Computed values

## CoPt3Ti3Al in C222, #21
PBEsol results
N(E) within ~0.2 eV of E_F: 0.716 states/eV per atom

## FeNi in Pmma, #51, with the lattice vectors of FePd
mBEEF results
N(E) within ~0.2 eV of E_F: 0.789 states/eV per atom
⟨v_F⟩: 3.422 10⁵ m/s
degree of spin polarisation around E_F: -63.73 %
largest atomic spin magnetic moment: 3.186 μB
measured: unstrained Fe0.5Ni0.5 (alloy, Fm-3m): ordered moment = 2.54 μB (single crystal, for Fe, 300 K, disordered, neutron scattering)

## HfGe in P6_3/mmc, #194
r2SCAN results
N(E) within ~0.2 eV of E_F: 0.317 states/eV per atom
⟨v_F⟩: 5.252 10⁵ m/s

## Ir5CuAl4 in P4/mmm, -1.5% biaxial strain in the (001) plane
SCAN results
N(E) within ~0.2 eV of E_F: 0.264 states/eV per atom

## Cu3AsS3Se in Cm, #8, under biaxial strain of -2.25% in the (010) plane
PBEsol results
N(E) within ~0.2 eV of E_F: 0.233 states/eV per atom
energy relative to the unstrained structure: 8.169 meV atom⁻¹
mean biaxial stress (tension positive): -2.974 GPa

## Eu2PBr in R-3m, +2% uniaxial strain along [11-20]
BEEF-vdW results
remark: doubtful: the average over energy may be far from the value at the Fermi level itself, and can even change the other way
N(E) within ~0.2 eV of E_F: 1.808 states/eV per atom

## MgNi2Al in P4/mmm
SCAN results
N(E) within ~0.2 eV of E_F: 0.495 states/eV per atom
⟨v_F⟩: 4.933 10⁵ m/s

## HfMo5 in Cmmm, on the lattice of VMo5
WC results
N(E) within ~0.2 eV of E_F: 0.453 states/eV per atom

## diiron boride in I4/mcm, #140
MVS results
N(E) within ~0.2 eV of E_F: 0.464 states/eV per atom
degree of spin polarisation around E_F: -57.14 %
largest atomic spin magnetic moment: 2.440 μB
measured: ordered moment = 1.9 μB (tetragonal CuAl2-type, for Fe)

## Fe4Ti3Si in Im-3m, #229, pressure: 10 GPa
HSE06 results
N(E) within ~0.2 eV of E_F: 0.062 states/eV per atom

## Pd2Sn3 in P63/mmc
rMS-RPBEl results
N(E) within ~0.2 eV of E_F: 0.321 states/eV per atom

## Co7Ni2Cu in P3m1, #156, pressure: 4 GPa
PBEsol results
N(E) within ~0.2 eV of E_F: 0.860 states/eV per atom
degree of spin polarisation around E_F: -62.95 %
largest atomic spin magnetic moment: 1.574 μB

## IrSi in Pm-3m, on the lattice of CoSi
r²SCAN+SOC results
N(E) within ~0.2 eV of E_F: 0.890 states/eV per atom

## HfPd2In in P4/mmm, +1.5% uniaxial strain along [100]
r2SCAN results
N(E) within ~0.2 eV of E_F: 0.462 states/eV per atom
⟨v_F⟩: 4.404 10⁵ m/s
energy relative to the unstrained structure: 1.204 meV atom⁻¹
longitudinal stress in uniaxial tension (+) or compression (−): 1.331 GPa

## CaPdPtGe2 in I-4m2
HSE06 results
N(E) within ~0.2 eV of E_F: 0.404 states/eV per atom

## Ru4Zn3Sn in I4/mmm, #139
SCAN+rVV10 results
N(E) within ~0.2 eV of E_F: 1.300 states/eV per atom